DFT results

GGA-PBE gives rhombohedral InScO₃ (R3c) an average volume per atom of 12.6 Å³/atom.
GGA-PBE gives rhombohedral AlCo (R-3m) an average volume per atom of 12.4 Å³/atom.
PET-OMat-S (machine-learned potential) predicts that tetragonal Ba₂SnTiO₆ (P4/mmm) (+2% uniaxial strain along [100]) has an average volume per atom of 14.1 Å³/atom.
GFN1-xTB (tight binding) gives zincblende SiGe (F-43m) (-1% biaxial strain in the (001) plane) an average volume per atom of 22.9 Å³/atom.
WC gives cubic Pb₃CdTaP₄ (P-43m) (at 8 GPa) an average volume per atom of 24.7 Å³/atom.
LDA predicts that tetragonal Sr₂TiSnO₆ (I4/m) has an average volume per atom of 12.2 Å³/atom.
GGA-PBE predicts that orthorhombic Fe₂Pt₃Ni₃ (Cmmm) (+3% uniaxial strain along [010]) has an average volume per atom of 13.3 Å³/atom.
PET-OMAD-S+D3(BJ) (machine-learned potential) predicts that GeSiC2 (P-6m2) has an average volume per atom of 14.1 Å³/atom.
Experimentally, K2NaInAs2 (Ibam) has a volume of 29.26 Å³/atom (diffraction). r2SCAN+D3(BJ) predicts that K2NaInAs2 (Ibam) has an average volume per atom of 28.4 Å³/atom.
BLYP gives B2 AlRh (Pm-3m) an average volume per atom of 14.2 Å³/atom.
GGA-PBEsol predicts that Ta2VN3 (P-6m2) has an average volume per atom of 9.9 Å³/atom.
As measured, unstrained TiO2 (I41/amd) has a volume of 11.37 Å³/atom (298 K, diffraction). GGA-PBE gives anatase TiO2 (I41/amd) (-1.5% uniaxial strain along [001]) an average volume per atom of 11.6 Å³/atom.
SevenNet-l3i5 (machine-learned potential) gives TaVCo6 (P-6m2) an average volume per atom of 11.5 Å³/atom.
PET-OMat-S (machine-learned potential) gives cubic Cr₃CuN (Pm-3m) an average volume per atom of 10.8 Å³/atom.
PET-MAD-S 1.6 (machine-learned potential) gives rhombohedral GaB₄N₃Sb₂ (R3m) an average volume per atom of 12.1 Å³/atom.
r²SCAN gives orthorhombic SnGeSi (Imm2) (+1% uniaxial strain along [100]) an average volume per atom of 25.7 Å³/atom.